Calculated properties

crystal	symmetry	case	method	volume [Å³ per atom]	measured
orthorhombic MgIr₂O₆	Cmmm	-	DFT-PBEsol	10.6	-
monoclinic Rb₂InGaAs₂O	Cm	-	PET-OMAD-S+D3(BJ) (machine-learned potential)	24.0	-
Fe4PtNi5	C2/m	-	EAM (force field)	11.3	-
WC-type zirconium monotelluride	-	-	DFT (LDA)	23.0	volume 23.63 Å³/atom (diffraction)
monoclinic Ti₂W₅	C2/m	-	MACE-MPA-0 (machine-learned potential)	16.1	-
orthorhombic NiGe	Pnma	-1% biaxial strain in the (001) plane	PET-OMAD-S (machine-learned potential)	13.0	unstrained NiGe (Pnma): volume 13.40 Å³/atom (diffraction)
orthorhombic TiCoSi	Pnma	pressurized to 4 GPa	DFT-r2SCAN	12.6	-
rhombohedral Cd₂Zn₃Se₃Te₂	R3m	pressurized to 0.5 GPa	SOGGA	26.3	-